DFT results

Crystal, Space group, System, Method, Remark, Result, measured
rhombohedral InGaSeTe, R3m, -, PET-OMat-S+D3(BJ) (machine-learned potential), -, lowest ω_opt(Γ) (< 0 if imaginary) 39.64 cm^-1, -
defect chalcopyrite zinc gallium telluride, -, -, rSCAN, doubtful, electron effective mass m* 0.36 m_e, -
trigonal CdZn₂S₃, P3m1, "Al-on-Cd substitution (Al_Cd), site fraction 1/4", DFT-r2SCAN, -, substitutional energy 0.33 eV, -
Al2Se2ClBr, Pmm2, "Te substituting for Br, under -1.2% of biaxial strain in the (001) plane (on the ordered crystal's own axes), 1 in 4", MACE-MPA-0+D3(BJ) (machine-learned potential), -, substitutional energy 2.20 eV, -
cubic Mn₆FeCu, Pm-3, -, DFT-PBE, doubtful, a 4.424 Å, -
tetragonal Ga₂S₂Te, I4₁md, "Ge-on-Ga substitution (Ge_Ga), site fraction 1/12", DFT-PBE, -, cell spin magnetic moment 1 μB; highest spin moment of any atom 0.165 μB, -
monoclinic In₄GaP₄As, Cm, "(010) face, 6.2 Å thick", HSE06@PBE, -, calculated Eg (direct) 1.284 eV, -
GeSi3O8, C2/m, "B substituting for Si (site 2 of 2), 1 in 9", DFT-PBE, -, a 8.645 Å; b-axis lattice constant 5.473 Å; c lattice constant 4.375 Å; average distance from the dopant site to its 6 nearest neighbors 1.958 Å; relative change in volume per atom 1.152 %, -
MnP-type nickel monosilicide, Pnma, "(001) face, 8.3 Å thick", DFT-PBE, -, workfunction 4.51 eV, NiSi (Pnma): work function 4.7 eV
tetragonal ZrMo₂, I4₁/amd, "neutral Mo monovacancy (V_Mo), biaxially strained by -0.8% in the (001) plane, cell of 24 atoms", DFT-PBEsol, -, mean outward NN displacement Δr around the defect -0.094 Å; displacement d_max of the most displaced host atom 0.113 Å, -
monoclinic ScCu₃In₂O₆, C2/m, "N-on-O substitution (N_O) (site 1 of 2), site fraction 1/18", DFT-r2SCAN, -, cell spin magnetic moment 1 μB; highest spin moment of any atom 0.193 μB, -
CsSrBr3, Pnma, "(001) surface, 16.2 Å film", WC, -, ionization energy 6.19 eV, -
trigonal Cd₃S₂Se, P31m, -, DFT-PBEsol, -, a 7.254 Å; c lattice constant 6.827 Å, -
Si2N2O, Cmc21, "(110) surface, 4.7 Å film", DFT-r2SCAN, -, calculated energy band gap 3.97 eV, -
tetragonal diiron arsenide, P4/nmm, -, DFT-PBE, -, E_f -0.05 eV/atom, -
Nb, Im-3m, -, DFT-PBEsol, -, DOS within ~0.2 eV of EF 1.466 states/eV per atom; average band velocity magnitude at EF 5.782 10⁵ m/s, -
monoclinic InScTe₃, Cm, "two-dimensional crystal, 1L nanosheet", PBE+D3(BJ), -, E_f -0.60 eV/atom, -
SiAl2, P-3m1, "(10-10) surface, 7.4 Å film", DFT-PBE, -, DOS within ~0.2 eV of EF 0.381 states/eV per atom, -
hexagonal Re₂C, P6₃/mmc, -, DFT-PBE, -, V/N 11.7 Å3/atom, -
NaLi3C2O6, C2/m, -, DFT-PBE, doubtful: it includes the strain energy of another functional's geometry, ΔH_mix relative to Na₂CO₃ (C2/m) and Li₂CO₃ (C2/m) 28.67 meV per atom, -
monoclinic Ti₂SiGe, C2/m, -, DFT-PBEsol, -, minimum nearest-neighbour distance 2.573 Å, -
monoclinic Ge₂BiSbTe₅, Cm, "(010) face, 12.1 Å thick", DFT-r2SCAN, -, ionization energy 4.72 eV, -
MgSiP2, Pna21, "(010) surface, 8.1 Å film", DFT-HSE06, -, calculated energy band gap 2.32 eV, "bulk MgSiP2 (chalcopyrite, I-42d): band gap 2.34 eV (UV-vis-NIR transmittance)"
TaPO₅, -, "(100) slab, film thickness ~10 Å, plane indexed on the ordered lattice, S replacing the outermost O atoms", DFT-PBEsol, -, ionization energy 6.25 eV, -